Task: estimate the r2SCAN+rVV10 result for Zn3Al2Ge3P8 (I-43m).
Answer: formation energy from the elements -0.33 eV atom⁻¹

Q: What does HSEsol give for Mg₂₃Sb₂Se₁₅S₈ (P1, triclinic)?
A: The formation energy from the elements is -1.31 eV atom⁻¹.

Q: What does r²SCAN give for MnNi2Sn2 (P-3m1)?
A: The formation energy from the elements is -0.19 eV atom⁻¹.

Q: What does HSE06+D3 give for Hg3(BF4)2S2 (I-4)?
A: The formation energy from the elements is -1.90 eV atom⁻¹.

Task: estimate the r²SCAN result for TiAg (P-3m1, trigonal).
Answer: formation energy from the elements 0.06 eV atom⁻¹
When TiAg (P4/nmm) is measured, the formation enthalpy is -3.199 kJ/mol, or -0.01658 eV/atom (powder, direct synthesis calorimetry).

Q: What does HSE give for Y₂AlSiSe₄ (P-3m1, trigonal)?
A: The formation energy from the elements is -1.47 eV atom⁻¹.

Q: What does r²SCAN give for SrO (P2₁/c, monoclinic)?
A: The formation energy from the elements is -2.87 eV atom⁻¹.
Experiment gives SrO (Fm-3m) a formation enthalpy of -592 kJ/mol (298 K, Kubaschewski thermochemical tables).

Task: estimate the r²SCAN result for CsV₄C₄ (Cmmm, orthorhombic).
Answer: formation energy from the elements -0.27 eV atom⁻¹

Task: estimate the r²SCAN result for YAl2 (P63/mmc).
Answer: formation energy from the elements -0.56 eV atom⁻¹
Experiment gives YAl2 (Fd-3m) a formation enthalpy of -160.4 kJ/mol (Calvet calorimetry).

Task: estimate the GGA-PBEsol result for Cu₃As (P6₃/mmc, hexagonal).
Answer: formation energy from the elements 0.03 eV atom⁻¹
Measurements on Cu3As (phase not stated) find a formation enthalpy of -11.7 kJ/mol (298 K).

Task: estimate the r²SCAN result for Sc3ZrC2SbHF (P63mc).
Answer: formation energy from the elements -1.32 eV atom⁻¹

Q: What does r2SCAN+U give for Na₂MoO₃ (P-1, triclinic)?
A: The formation energy from the elements is -2.00 eV atom⁻¹.

Task: estimate the r2SCAN+rVV10 result for HfCl₄ (P2/c, monoclinic).
Answer: formation energy from the elements -2.17 eV atom⁻¹
In the lab, it shows a formation enthalpy of -237 kcal/mol (298 K).

Q: What does r²SCAN give for BaMoO₂F₄ (P1, triclinic)?
A: The formation energy from the elements is -3.14 eV atom⁻¹.

Task: estimate the r²SCAN result for Li₃Bi₃Te₂O₁₂ (Ia-3d, cubic).
Answer: formation energy from the elements -1.53 eV atom⁻¹

Q: What does r²SCAN give for Ge₂MoO₇ (Cm, monoclinic)?
A: The formation energy from the elements is -1.83 eV atom⁻¹.

Q: What does r2SCANh give for BaHgSe₂ (Pca2₁, orthorhombic)?
A: The formation energy from the elements is -1.38 eV atom⁻¹.

Task: estimate the r2SCAN+rVV10 result for NaZnAs (P4/nmm, tetragonal).
Answer: formation energy from the elements -0.53 eV atom⁻¹

Q: What does r²SCAN give for Mn₇Pd₉ (I4/mmm, tetragonal)?
A: The formation energy from the elements is -0.52 eV atom⁻¹.

Q: What does r²SCAN give for PaB₂ (P6/mmm, hexagonal)?
A: The formation energy from the elements is -0.69 eV atom⁻¹.

Task: estimate the r2SCAN+U result for K₂Li₃MnO₄ (I4₁/acd, tetragonal).
Answer: formation energy from the elements -1.88 eV atom⁻¹

Task: estimate the r²SCAN result for LiPt₅Cu₃ (P-31m, trigonal).
Answer: formation energy from the elements -0.29 eV atom⁻¹

Q: What does r²SCAN give for AlP (P63cm)?
A: The formation energy from the elements is -0.51 eV atom⁻¹.
As measured, AlP (F-43m) has a formation enthalpy of -39.8 kcal/mol (298 K).

Q: What does r2SCAN+U+rVV10 give for CuReO₄ (Cmcm, orthorhombic)?
A: The formation energy from the elements is -1.48 eV atom⁻¹.

Task: estimate the r2SCANh result for Be15In2Ge15N32 (P1).
Answer: formation energy from the elements -0.69 eV atom⁻¹

Task: estimate the r²SCAN result for Mg7Si6PoF42 (R-3).
Answer: formation energy from the elements -3.50 eV atom⁻¹

Task: estimate the r2SCAN+rVV10 result for InAl2N3 (P63mc).
Answer: formation energy from the elements -1.06 eV atom⁻¹

Task: estimate the r²SCAN result for Sr3C4Te (C2/m).
Answer: formation energy from the elements -0.59 eV atom⁻¹

Q: What does r²SCAN give for ordered Ge₀.₅Si₀.₅ (P2₁, monoclinic)?
A: The formation energy from the elements is 0.01 eV atom⁻¹.

Task: estimate the r²SCAN result for Ba3SnMo4O16 (C2).
Answer: formation energy from the elements -2.54 eV atom⁻¹

Task: estimate the r²SCAN result for Be₂GaSi₂N₅ (C222₁, orthorhombic).
Answer: formation energy from the elements -1.20 eV atom⁻¹

Task: estimate the r2SCAN+U+rVV10 result for BiFeO₄ (I4₁md, tetragonal).
Answer: formation energy from the elements -1.27 eV atom⁻¹